HSE06 gives CsLa₂Ag₃Te₅ [Cmcm] a calculated bandgap energy of 1.8 eV.
r2SCAN gives Be₂B₂O₅ [Cm] a calculated bandgap energy of 7.6 eV.
PBE0 predicts that Lu₄Hf₃O₁₂ [P1̄] has a calculated bandgap energy of 6.8 eV.
HSE06 predicts that ordered W₀.₅Mo₀.₅OS [Pmc2₁] has a calculated bandgap energy of 1.6 eV.
HSE06 predicts that ZnInPS [R3m] has a calculated bandgap energy of 1.7 eV.
In the lab, GdBiFe2O6 (alloy, Pnma) shows a band gap of 1.8 eV (UV-vis absorption). HSE06 gives GdBiFe₂O₆ [Pmn2₁] a calculated bandgap energy of 3.1 eV.
HSE06 predicts that LaBi₂O₃Cl₃ [P4/nmm] has a calculated bandgap energy of 3.4 eV.
HSE06 predicts that CsNa₂Sn₃Sb₃ [P3m1] has a calculated bandgap energy of 0.4 eV.
r2SCAN gives Mg₄PdPt [I422] a calculated bandgap energy of 0.0 eV.
HSE06 predicts that ScAsTe3 [Pnma] has a calculated bandgap energy of 0.8 eV.
HSE06+D3 predicts that (SF3)(BF4) [R3] has a calculated bandgap energy of 7.9 eV.
HSE06 gives Ca₃P₂F₄ [Pmm2] a calculated bandgap energy of 0.0 eV.
Experiment gives Ga0.25Al0.75N (alloy, P63mc) a band gap of 5.2 eV (film, doped, 295 K, photoluminescence). HSE06 gives ordered Ga₀.₂₅Al₀.₇₅N [P4̄3m] a calculated bandgap energy of 4.6 eV.
r2SCAN gives PaTa₂B₃O₁₂ [P1̄] a calculated bandgap energy of 3.5 eV.
HSE06 predicts that Sm6BeI12 [R-3] (remark: 4f levels left out) has a calculated bandgap energy of 0.8 eV.
HSE06 gives BeCo₂S₄ [Fd3̄m] a calculated bandgap energy of 1.4 eV.
DD-r2SCANH predicts that Be₂Al₂O₅ [Cm] has a calculated bandgap energy of 9.2 eV.
PBE0 gives ZnSiO₃ [Pnma] a calculated bandgap energy of 6.7 eV.
HSE06 gives CuMoO₄ [Cm] a calculated bandgap energy of 3.1 eV.
HSE06 gives Ca₃Tm₁₂H₄O₁₂F₁₄ [P3̄m1] (remark: 4f levels left out) a calculated bandgap energy of 2.4 eV.
HSE06 predicts that NaHf(CN₂)N [Cmme] has a calculated bandgap energy of 2.6 eV.
DD-r2SCANH with spin-orbit coupling predicts that Cs2TlAs3P4 [Cmc21] has a calculated bandgap energy of 2.1 eV.
HSE06 gives NdZr₃F₁₅ [R3m] (remark: 4f levels left out) a calculated bandgap energy of 8.3 eV.
r2SCAN predicts that TlAgZn₂As₂Se₄S₂ [I222] has a calculated bandgap energy of 1.6 eV.